Volume: calculated and measured

### C12H16N2O12 (P-1)
| source | value | notes |
|---|---|---|
| measured | 9.24 Å³/atom | 293 K, diffraction |
| measured | 9.24 Å³/atom | 293 K, diffraction |
| r2SCAN+rVV10 | 8.57 Å³/atom | calculated |

### C5H16N2O10Te2V2 (P-1)
| source | value | notes |
|---|---|---|
| measured | 10.32 Å³/atom | 100 K, diffraction |
| r2SCAN+U+rVV10 | 10.05 Å³/atom | calculated |

### Cs2NaFeCl6 double perovskite
| source | value | notes |
|---|---|---|
| measured | 27.64 Å³/atom | 300 K, diffraction |
| DFT-r2SCAN | 27.82 Å³/atom | calculated |
| mBEEF | 28.71 Å³/atom | calculated |
| DFT-HSE06 | 28.5 Å³/atom | calculated |
| DFT-PBEsol | 27 Å³/atom | calculated |
| B1WC | 27.01 Å³/atom | calculated |

### BaVO2(PO4) (P21/c)
| source | value | notes |
|---|---|---|
| measured | 13.70 Å³/atom | diffraction |
| DFT-r2SCAN | 13.8 Å³/atom | calculated |

### Dy2OS2 (P21/c)
| source | value | notes |
|---|---|---|
| measured | 19.29 Å³/atom | diffraction |
| DFT-r2SCAN | 19.18 Å³/atom | calculated |

### LiTaSiO5 (P21/c)
| source | value | notes |
|---|---|---|
| measured | 11.91 Å³/atom | diffraction |
| r2SCAN+rVV10 | 11.84 Å³/atom | calculated |
| DFT-r2SCAN | 11.94 Å³/atom | calculated |

### C4HBr2NO2 (P21/c)
| source | value | notes |
|---|---|---|
| measured | 15.94 Å³/atom | 298 K, diffraction |
| r2SCAN+rVV10 | 14.99 Å³/atom | calculated |

### C8H20N2O9 (C2/c)
| source | value | notes |
|---|---|---|
| measured | 9.10 Å³/atom | 86 K, diffraction |
| r2SCAN+rVV10 | 8.71 Å³/atom | calculated |

### Na3Li3Cr2F12 (Ia-3d)
| source | value | notes |
|---|---|---|
| measured | 11.71 Å³/atom | diffraction |
| r2SCAN+U | 11.47 Å³/atom | calculated |

### FeVO4-I
| source | value | notes |
|---|---|---|
| measured | 12.85 Å³/atom | diffraction |
| r2SCAN+U | 13 Å³/atom | calculated |
| DFT-HSE06 | 12.96 Å³/atom | calculated |
| r2SCAN+U+rVV10 | 12.84 Å³/atom | calculated |

### RbSm2CuS4 (Cmcm)
| source | value | notes |
|---|---|---|
| measured | 24.17 Å³/atom | diffraction |
| DFT-HSE06 | 24.67 Å³/atom | calculated |
| r2SCAN+rVV10 | 24.11 Å³/atom | calculated |
| DFT-r2SCAN | 24.55 Å³/atom | calculated |

### eulytite (Bi4Si3O12)
| source | value | notes |
|---|---|---|
| measured | 14.32 Å³/atom | diffraction |
| measured | 14.38 Å³/atom | diffraction |
| measured | 14.28 Å³/atom | diffraction |
| DFT (LDA) | 13.77 Å³/atom | calculated |
| AM05 | 14.57 Å³/atom | calculated |
| DFT-PBEsol | 14.3 Å³/atom | calculated |
| PBE0 | 14.6 Å³/atom | calculated |
| DFT-r2SCAN | 14.42 Å³/atom | calculated |

### C16H20Cl2FeMnN6O2 (P-1)
| source | value | notes |
|---|---|---|
| measured | 10.28 Å³/atom | 298 K, diffraction |
| r2SCAN+rVV10 | 9.62 Å³/atom | calculated |

### Hg3ZrSe2Cl6 (P21/c)
| source | value | notes |
|---|---|---|
| measured | 27.17 Å³/atom | diffraction |
| HSE06+D3 | 26.51 Å³/atom | calculated |
| r2SCAN+rVV10 | 26.93 Å³/atom | calculated |

### CHN5O3 (Cc)
| source | value | notes |
|---|---|---|
| measured | 11.22 Å³/atom | 173 K, diffraction |
| DFT (LDA) | 10.21 Å³/atom | calculated |
| SevenNet-0+D3(BJ) (machine-learned potential) | 11.59 Å³/atom | calculated |
| HSE06+D3 | 11.35 Å³/atom | calculated |
| r2SCAN+rVV10 | 10.59 Å³/atom | calculated |
| rVV10 | 10.93 Å³/atom | calculated |

### Ag2HPO4 (P3112)
| source | value | notes |
|---|---|---|
| measured | 12.46 Å³/atom | diffraction |
| DFT-r2SCAN | 12.43 Å³/atom | calculated |